DFT results

PET-OMat-S (machine-learned potential) gives AuCuFe2As2 [P-4m2] (remark: without LO-TO splitting) an ω_max(Γ) of 253 cm^-1.
SevenNet-0 (machine-learned potential) gives Sc₂TiBiO₆ [R3] (remark: without LO-TO splitting) an ω_max(Γ) of 550 cm^-1.
Stillinger-Weber (force field) gives Zn₂SeTe [P3m1] (-1.5% biaxial strain in the (11-20) plane, other dimensions held) (remark: without LO-TO splitting) an ω_max(Γ) of 324 cm^-1.
PBE+D3(BJ) predicts that B₄N₃P [P-6m2] (remark: without LO-TO splitting) has an ω_max(Γ) of 1659 cm^-1.
DFT-PBEsol predicts that B1 cesium chloride (-1% biaxial strain in the (001) plane) (remark: without LO-TO splitting) has an ω_max(Γ) of 107 cm^-1. When CsCl (Pm-3m) is measured, the highest zone-centre phonon is 101 cm⁻¹ (film, far-infrared transmission).
SevenNet-l3i5 (machine-learned potential) predicts that rock salt aluminum nitride (remark: without LO-TO splitting) has an ω_max(Γ) of 383 cm^-1. Experimentally, AlN (F-43m) has a highest zone-centre phonon of 646 cm⁻¹ (film, infrared spectroscopic ellipsometry).
DFT-PBE predicts that zinc blende SiGe (remark: without LO-TO splitting) has an ω_max(Γ) of 401 cm^-1. When Si0.5Ge0.5 (diamond-type random alloy, Fd-3m) is measured, the highest zone-centre phonon is 490 cm⁻¹ (film, 300 K, Raman scattering).
DFT (LDA) gives NaCl-type scandium arsenide (remark: without LO-TO splitting) an ω_max(Γ) of 258 cm^-1.
MACE-MPA-0 (machine-learned potential) predicts that Nd2Li3Ag [R-3m] (remark: without LO-TO splitting) has an ω_max(Γ) of 367 cm^-1.
DFT-PBE predicts that Ga₃AlP₂Sb₂ [Amm2] (remark: without LO-TO splitting) has an ω_max(Γ) of 382 cm^-1.
DFT-PBE gives gamma titanium aluminide (remark: without LO-TO splitting) an ω_max(Γ) of 301 cm^-1.
PBE+D3(BJ) predicts that AuBiAsBr [R3m] (remark: without LO-TO splitting) has an ω_max(Γ) of 273 cm^-1.
SevenNet-l3i5 (machine-learned potential) gives LaInScAlO6 [I-4] (remark: without LO-TO splitting) an ω_max(Γ) of 740 cm^-1.
GFN1-xTB (tight binding) predicts that In₇P₅As₂ [C2] (C2 order with 48% unlike pairs) (remark: without LO-TO splitting) has an ω_max(Γ) of 348 cm^-1.
PET-OMat-S+D3(BJ) (machine-learned potential) gives magnesium orthosilicate (Mg₂SiO₄) [P-3m1] (remark: without LO-TO splitting) an ω_max(Γ) of 964 cm^-1. Experimentally, Mg2SiO4 (spinel, Fd-3m) has a highest zone-centre phonon of 837 cm⁻¹ (powder, micro-Raman).
PET-MAD-S 1.6 (machine-learned potential) predicts that InGaAl₈P₁₀ [Cm] (remark: without LO-TO splitting) has an ω_max(Γ) of 463 cm^-1.
SevenNet-0 (machine-learned potential) gives Ir₂Cu [Fm-3m] (remark: without LO-TO splitting) an ω_max(Γ) of 239 cm^-1.
PET-MAD-S 1.6+D3(BJ) (machine-learned potential) gives 2H-WSSe [P6₃mc] (+1.5% shear strain between [1-100] and [11-20]) (remark: without LO-TO splitting) an ω_max(Γ) of 414 cm^-1. Experiment gives WSSe (P3m1) a highest zone-centre phonon of 422 cm⁻¹ (film, 1 layer, 10 K, Raman).
PBE+D3(BJ) gives Bi3Te2S [P-3m1] (-2.4% biaxial strain in the (0001) plane) (remark: without LO-TO splitting) an ω_max(Γ) of 221 cm^-1.
MACE-MPA-0 (machine-learned potential) predicts that CaHgSb [P-62m] (remark: without LO-TO splitting) has an ω_max(Γ) of 138 cm^-1.
DFT (LDA) gives Si₂CGe [P3m1] (-1.2% uniaxial strain along [0001]) (remark: without LO-TO splitting) an ω_max(Γ) of 739 cm^-1.
rigid-ion Morse (force field) gives rutile stannic oxide [P4₂/mnm] (+2% biaxial strain in the (001) plane) (remark: without LO-TO splitting) an ω_max(Γ) of 812 cm^-1. In experiments on unstrained SnO2 (rutile, P42/mnm), the highest zone-centre phonon is 782 cm⁻¹ (single crystal, B2g, Raman active).
rigid-ion Morse (force field) predicts that Sn3SiO8 [Cmmm] (remark: without LO-TO splitting) has an ω_max(Γ) of 908 cm^-1.
PET-OMat-S (machine-learned potential) gives K₂TaNbO₆ [P4/mmm] (+1.5% uniaxial strain along [100]) (remark: without LO-TO splitting) an ω_max(Γ) of 795 cm^-1.